MgHg2Zn5Se8 (P3m1, #156) was studied in M06-2X, where its calculated minimum direct energy gap equals 3.745 eV. HfNbMo2 (P4/mmm, #123) was studied in HSE06, where its ΔH_f equals 0.00 eV per atom. SrRhGe3 (I4mm, #107) (under 2.5 GPa pressure) was studied in r²SCAN, where its relative volume variation equals -2.618 %. ZrTiV2N2 (Pm, #6) was studied in r²SCAN, where its average volume per atom equals 12.1 Å3/atom. ZrSn2S4Se2 (P3m1, #156) (under 4 GPa pressure) was studied in HSE06+D3(BJ) (remark: without LO-TO splitting), where its highest-frequency Γ mode without LO–TO splitting equals 381 1/cm. Within OFR2, AlGeS2 (R-3m) (on the lattice of AlSnS2) (remark: doubtful: the average over energy may be far from the value at the Fermi level itself, and can even change the other way) is found to have a density of states within about 0.2 eV of the Fermi energy of 0.374 states/eV per atom. A15 V3Ge (uniaxial strain ∥ [110]: -2.4%) was studied in HISS, where its average volume per atom equals 12.9 Å3/atom. As measured, unstrained V3Ge (Pm-3n) has a volume of 13.61 Å³/atom (diffraction). RuB2 (Pmmn) (+1% biaxial strain in the (100) plane, other dimensions held) was studied in r²SCAN, where its average nearest-neighbor distance equals 1.942 Å, its shortest B–neighbor distance in the first coordination shell equals 1.828 Å and its longest B bond length in the first coordination shell equals 1.895 Å. Within r²SCAN, AgCuPbSiTe4 (I-4, #82) is found to have an average volume per atom of 31.6 Å3/atom. Within PBEsol, ε-Cu3Sn (Pmmn) (+1.5% shear strain between [010] and [100]) is found to have a wavenumber of the lowest-lying optical phonon at the Brillouin zone centre (negative if imaginary) of 91.19 1/cm. Within r²SCAN, wurtzite gallium(III) phosphide (P63mc, #186) (uniaxial strain ∥ [11-20]: +0.8%) is found to have a length of lattice vector a of 3.841 Å, a length of lattice vector c of 6.329 Å, a density of 4.115 g/cc, an average nearest-neighbor distance of 2.357 Å, a shortest P–neighbor distance in the first coordination shell of 2.357 Å and a longest P bond length in the first coordination shell of 2.368 Å. When GaP (P63mc) is measured, a = 3.839, c = 6.34 Å (nanostructure, powder X-ray diffraction). When unstrained GaP (zincblende, F-43m) is measured, the density is 4.13 g/cm³ (300 K). Within WC, CsLiCdSe2 (I-4m2, #119) (remark: doubtful: it includes the strain energy of another functional's geometry) is found to have a ΔH_f of -1.06 eV per atom. Within PET-MAD-S 1.6 (machine-learned potential), Sc2AlN3 (C2/m, #12) (sheared by +0.75% between the [010] and [100] axes) is found to have a wavenumber of the lowest-lying optical phonon at the Brillouin zone centre (negative if imaginary) of 106.7 1/cm. Within HSE06, TaNb (Fd-3m) is found to have an elastic stiffness constant C44 of 41.56 GPa, an isotropic Poisson ratio (VRH) of 0.385, a polycrystalline P-wave velocity of 4.471 km/s, a transverse acoustic velocity v_T in polycrystalline form of 1.932 km/s and a Debye characteristic temperature from elastic data of 247.8 K. Experimentally, TaNb (alloy, Im-3m) has a Debye temperature of 239 K (calorimetric, T³ term of normal-state heat capacity). Within r²SCAN, Cs3NaS (Pm-3m, #221) is found to have a ΔH_f of -0.66 eV per atom. Within LDA, In2BiP (P-4m2, #115) is found to have an energy relative to the composition-weighted average of InP and InBi in their F-43m forms of 76.03 meV/atom. In3AlPSb3 (Amm2) was studied in PET-MAD-S 1.6 (machine-learned potential), where its ΔH_f equals -0.25 eV per atom. Within PET-OMat-S (machine-learned potential), Al2GaP3 (R3, #146) (remark: without LO-TO splitting) is found to have a highest-frequency Γ mode without LO–TO splitting of 426 1/cm. Within r²SCAN, TaNbGe (Fmmm, #69) is found to have a length of lattice vector a of 5.279 Å, a cell parameter along the b axis of 8.748 Å, a length of lattice vector c of 8.774 Å, a density of 11.36 g/cc and an average nearest-neighbor distance of 2.663 Å. Within r²SCAN, B4As3P (Cm) is found to have a maximum zone-centre vibrational frequency of the computational cell of 745.1 1/cm and an energy relative to the composition-weighted average of BAs and BP in their P63mc forms of 12.52 meV/atom. Within r²SCAN, NiGaGe (P4/nmm) is found to have a c-axis resistivity scaling figure of merit (ρ_0λ) of 16.71 10⁻¹⁶ Ω m². GaSc2AlN4 (Pmmm, #47) was studied in PBEsol (remark: without LO-TO splitting), where its highest-frequency Γ mode without LO–TO splitting equals 697 1/cm. Within r2SCAN+D3(BJ)-ATM, LiYCl4 (C2/m) (+1% uniaxial strain along [010]) is found to have an average volume per atom of 25.2 Å3/atom. HfCuSn (P63mc, #186) (uniaxial strain ∥ [1-100]: -1%) was studied in MACE-MPA-0 (machine-learned potential), where its E(ε) − E(0) equals 0.960 meV/atom and its axial stress under uniaxial loading (tensile positive) equals -1.664 GPa. CaScZn4 (F-43m, #216) (fixed CaYZn4 cell) was studied in TPSS, where its calculated band gap E_g equals 0.00 eV. Within SevenNet-l3i5 (machine-learned potential), Sn2GeSi9 (P3m1, #156) (uniaxial strain ∥ [0001]: -1.2%) is found to have a wavenumber of the lowest-lying optical phonon at the Brillouin zone centre (negative if imaginary) of 37.38 1/cm. Within GAM, NiAs-type IrSn (P63/mmc) (at 3 GPa) (remark: without LO-TO splitting) is found to have a highest-frequency Γ mode without LO–TO splitting of 166 1/cm. Within r2SCAN+rVV10+SOC, ZrWS2Te2 (P3m1, #156) is found to have a density of states within about 0.2 eV of the Fermi energy of 0.317 states/eV per atom. Within HSE06, sodium metagallate (R3m, #160) is found to have a density of 4.959 g/cc, an average nearest-neighbor distance of 2.101 Å, a length of lattice vector a of 2.967 Å, a length of lattice vector c of 16.43 Å and a Ga-site bond length averaged over the 6 nearest neighbours of 2.016 Å. When NaGaO2 (β-NaFeO2 type, Pna21) is measured, the density is 3.91 g/cm³. SrAg4Sb2 (R-3m) (+1% uniaxial strain along [11-20]) was studied in r²SCAN, where its length of lattice vector c equals 25.31 Å, its density equals 7.662 g/cc, its average nearest-neighbor distance equals 2.900 Å, its shortest Sr–neighbor distance in the first coordination shell equals 3.382 Å, its longest Sr bond length in the first coordination shell equals 3.802 Å and its average strain perpendicular to the loading direction equals -0.400 %. As measured, unstrained SrAg4Sb2 (trigonal CaCu4P2-type, R-3m) has a = 4.74, c = 25.029 Å (hexagonal setting, X-ray diffraction). Within MS2, LiZrIrSn (F-43m, #216) is found to have a harmonic mean of the directional hole effective masses of 0.655 m_e. Fe2NiSi (F-43m) was studied in r2SCAN-L, where its total magnetic moment per atom equals 1.27 μ_B/atom. Measurements on it find a saturation moment per atom of 1.025 μB (inverse Heusler, Hg2CuTi type, SQUID magnetometry).